Calculated properties

| Crystal | Symmetry | System | experiment | Functional | Result |
|---|---|---|---|---|---|
| uranium monosilicide | Imma | no spin | USi (I4/mmm): formation enthalpy -80.33 kJ/mol (direct-reaction calorimetry) | r2SCAN meta-GGA | energy of formation -0.4 eV/atom |
| ZrRhPb | F-43m | - | - | r2SCAN meta-GGA | volume 22 Å³/atom |